Calculations on WMoSSe$_{3}$ (P3m1, #156) with PBE+D3(BJ) yield a lattice constant a of 3.247 Å, a lattice constant c of 12.58 Å, a density of 7.934 g/cm³, a mean distance to the nearest neighbour of 2.491 Å, a shortest distance from S to its first shell of neighbours of 2.412 Å and a longest distance from S to its first shell of neighbours of 2.412 Å.

With TASK, we obtain for GaAl2As3 (I-4m2) (+2% uniaxial strain along [001], other dimensions held) a mean electron effective mass of 0.17 m_e.

With PET-OMat-S (machine-learned potential), we obtain for vacancy-ordered double perovskite Cs2PbCl6 (Fm-3m) (at 3 GPa) a volume of 29.1 Å³/atom. As measured, Cs2PbCl6 (Fm-3m) at ambient pressure has a volume of 31.38 Å³/atom (diffraction).

With PBEsol, we obtain for SiPb (P63/mmc) a bulk modulus of 57 GPa.

With LDA, we obtain for a freestanding sheet of HfS$_{3}$ an ionization energy of 6.06 eV.

Calculations on Na$_{2}$TaNbO$_{6}$ (R3, #146) (-2% biaxial strain in the (0001) plane) with PBE yield a calculated smallest direct gap of 4.377 eV.

Calculations on Li$_{3}$AgAuBr$_{5}$ (Imm2, #44) with vdW-DF2 yield a mean electron effective mass of 0.41 m_e.

With PET-OMat-S+D3(BJ) (machine-learned potential), we obtain for La3NbO7 (Cmcm) (+2% biaxial strain in the (001) plane) a volume of 15.3 Å³/atom. Measurements on unstrained La3NbO7 (Cmcm) find a volume of 15.01 Å³/atom (diffraction).

With rSCAN, we obtain for SnGe7 (Cm) a density of states within about 0.2 eV of the Fermi level of 0.020 states/eV per atom.

Calculations on rock-salt TiC (Fm$\bar{3}$m, #225) (+1% uniaxial strain along [001]) with PBEsol yield a volume of 10.0 Å³/atom. When unstrained TiC (Fm-3m) is measured, the volume is 10.13 Å³/atom (diffraction).

With HSE06@PBE, we obtain for Sn2Ge2Se3Te (Pm) (+1.6% uniaxial strain along [010], other dimensions held) a calculated smallest direct gap of 0.934 eV.

Calculations on SnGe$_{2}$C (P$\bar{6}$m2, #187) with AM05 yield a formation energy of 0.49 eV/atom.

Calculations on Ba$_{3}$HfZr$_{2}$O$_{9}$ (Cmmm, #65) with SevenNet-0 (machine-learned potential) yield a shear modulus (Hill average) of 90.68 GPa and a Young's modulus (Hill average) of 227.7 GPa.

With PET-MAD-S 1.6 (machine-learned potential), we obtain for Ta3NbO10 (Pm) (+1.2% biaxial strain in the (001) plane) an energy relative to the unstrained cell of 0.563 meV/atom and a mean in-plane stress, positive in tension of 0.417 GPa.

With vdW-DF-cx, we obtain for PtAg$_{3}$ (Pnnm, #58) a density of states within about 0.2 eV of the Fermi level of 0.369 states/eV per atom.

With PBE+D3(BJ), we obtain for TaMoS$_{4}$ (Pm, #6) a density of states within about 0.2 eV of the Fermi level of 0.441 states/eV per atom.

Calculations on K$_{2}$Na$_{2}$OI$_{2}$ (I4/mmm, #139) with PBEsol yield a lowest optical phonon at the zone centre (negative if imaginary) of 15.51 cm⁻¹, a mean electronic relative permittivity of 3.227 and a long-wavelength refractive index (mean over directions) of 1.796.

With HSE06@PBE, we obtain for BiSbSeTe$_{2}$ (Pm, #6) (+1.5% shear strain between [010] and [100]) (remark: doubtful: the gap is so narrow that the bands may be crossed or inverted) a calculated smallest direct gap of 0.146 eV.

Calculations on MgCd$_{2}$S$_{3}$ (P6$_{3}$mc, #186) with HSE06@PBE yield a calculated smallest direct gap of 2.567 eV.

With PBE+D3(BJ), we obtain for ordered AlSe$_{0.5}$S$_{0.5}$ (R3m, #160) a volume of 22.9 Å³/atom.

Calculations on InS (R3m, #160) with PBE+D4 yield a volume of 26.1 Å³/atom. As measured, InS (Pnnm) has a volume of 23.29 Å³/atom (diffraction).

With PBE+rVV10L, we obtain for HfPtS$_{4}$ (P2/m, #10) a calculated band gap of 0.65 eV.

With SevenNet-0 (machine-learned potential), we obtain for Pb$_{2}$TiSnO$_{6}$ (Pmm2, #25) (-1.2% biaxial strain in the (001) plane) (remark: doubtful: it relaxed to a cell whose proportions differ from the given one's by over 8%) an energy relative to the unstrained cell of 0.611 meV/atom and a mean in-plane stress, positive in tension of 2.122 GPa.

With LDA, we obtain for B$_{2}$NAs (Cmm2, #35) (remark: doubtful: it includes the strain energy of another functional's geometry) a formation energy of 0.00 eV/atom.

With PBEsol, we obtain for ScNiBi (F-43m) (on the lattice of YNiBi) a largest spin moment on one atom of 0.000 μB, a Poisson's ratio (Hill average) of 0.204, a longitudinal speed of sound in a polycrystal of 3.854 km/s, a transverse speed of sound in a polycrystal of 2.351 km/s and an elastic Debye temperature of 276.9 K.

With EAM (force field), we obtain for Cu$_{7}$Ni (Fm$\bar{3}$m, #225) (-1.6% biaxial strain in the (001) plane) a volume of 11.6 Å³/atom.

Calculations on monoclinic BaBiO$_{3}$ (C2/m, #12) (+1% uniaxial strain along [010]) with PBE yield an energy relative to the unstrained cell of 0.700 meV/atom and a uniaxial stress, positive in tension of 1.305 GPa.

With LAK, we obtain for Mg3SiO5 (R3m) (remark: doubtful: it includes the strain energy of another functional's geometry) a formation energy of -2.91 eV/atom.

Calculations on Hg$_{4}$Sb (R$\bar{3}$m, #166) (at 1.5 GPa) with PBE+D3(BJ) yield a density of states within about 0.2 eV of the Fermi level of 0.368 states/eV per atom.

Calculations on H4MgZnO4 (C2/m) (+1.5% uniaxial strain along [010]) with PBE+D3(BJ) yield a longest distance from Zn to its first shell of neighbours of 2.143 Å and a mean transverse strain of -0.370 %.

With PBEsol, we obtain for CdZn$_{2}$Te$_{3}$ (Cm, #8) (Cm order with 44% unlike pairs) a mean electron effective mass of 0.07 m_e.

Calculations on ZnSiN$_{2}$ (P$\bar{6}$m2, #187) with PBE+D3(BJ) yield a formation energy of 0.34 eV/atom.